Task: estimate the DFT (PBEsol) result for orthorhombic TiWSi2 (Pmc21) (biaxially strained by +1% in the (001) plane).
Answer: d_max from Ti to its first coordination shell 2.604 Å and (001) out-of-plane strain -0.964 %

Task: estimate the DFT-LDA result for cubic BiAlO3.
Answer: CBM effective mass 0.19 m₀

Task: estimate the DFT (PBEsol) result for orthorhombic Pb2SnS3 (Immm) (biaxially strained by +4.5% in the (001) plane).
Answer: energy difference ΔE with respect to the unstrained lattice 30.61 meV per atom and average in-plane stress (σ_xx + σ_yy)/2 (tensile > 0) 4.191 GPa

Task: estimate the r2SCAN meta-GGA result for rock-salt CsCl (remark: without LO-TO splitting).
Answer: highest optical phonon frequency at Γ 101 1/cm
Experiment gives CsCl (Pm-3m) a highest zone-centre phonon of 101 cm⁻¹ (film, far-infrared transmission).

Q: What does r²SCAN+D3(BJ) give for trigonal InCu2AlO4 (P-3m1) (lattice parameters set to ScCu2InO4 values)?
A: The elastic constant C33 is 339.0 GPa, the elastic constant C44 is 32.23 GPa, the ν (Hill average) is 0.329, the longitudinal wave speed c_L in a polycrystal is 5.424 km s⁻¹, the aggregate shear-wave velocity V_S is 2.741 km s⁻¹ and the Debye temperature derived from elastic moduli is 388.6 K.

Task: estimate the DFT (PBEsol) result for CuAu-ordered AlGaAs2 (remark: doubtful).
Answer: static dielectric constant ε_0 13.6

Q: What does PBE+D3(BJ) give for monoclinic TiZrSe4 (P2/m) (+3% (100) biaxial strain, out-of-plane dimension fixed) (remark: doubtful)?
A: The D(E) averaged from about 0.2 eV below to about 0.2 eV above E_F is 0.173 states/eV per atom.

Q: What does DFT-LDA give for Bi2Sb2As3Br3 (Cm) (-1.2% uniaxial strain along [010])?
A: The D(E) averaged from about 0.2 eV below to about 0.2 eV above E_F is 0.266 states/eV per atom.

Q: What does CHGNet 0.3.0 (machine-learned potential) give for Ge3SiO8 (C2/m)?
A: The V/N is 9.3 A^3/atom.

Q: What does DFT (PBE) give for trigonal Ga2Co6Mn3Ge (P-3m1)?
A: The D(E) averaged from about 0.4 eV below to about 0.4 eV above E_F is 0.477 states/eV per atom and the maximum site-projected spin moment is 2.676 Bohr magnetons.

Q: What does DFT-LDA give for monoclinic ZrHfSe2Te2 (Pm) (under uniaxial strain of -1.6% in the [001] direction)?
A: The D(E) averaged from about 0.2 eV below to about 0.2 eV above E_F is 0.227 states/eV per atom, the energy difference ΔE with respect to the unstrained lattice is 2.138 meV per atom and the uniaxial stress (+ tensile, − compressive) is -1.495 GPa.

Task: estimate the r2SCAN meta-GGA result for hexagonal WFe2Ba3O9 (P63mc).
Answer: maximum site-projected spin moment 4.000 Bohr magnetons

Task: estimate the DFT (PBE) result for Ag5CuSn2 (Pmm2).
Answer: D(E) averaged from about 0.2 eV below to about 0.2 eV above E_F 0.295 states/eV per atom

Task: estimate the DFT (PBE) result for cubic YB6 (Pm-3m).
Answer: lowest Γ-point phonon frequency excluding acoustic modes (imaginary reported as negative) 105.5 1/cm

Task: estimate the PET-MAD-S 1.6+D3(BJ) (machine-learned potential) result for trigonal ZnCd2Cl6 (P-3m1) (remark: without LO-TO splitting).
Answer: highest optical phonon frequency at Γ 259 1/cm

Q: What does revPBE give for cubic Te (Pm-3m)?
A: The D(E) averaged from about 0.2 eV below to about 0.2 eV above E_F is 0.538 states/eV per atom and the average v_F is 16.12 10⁵ m/s.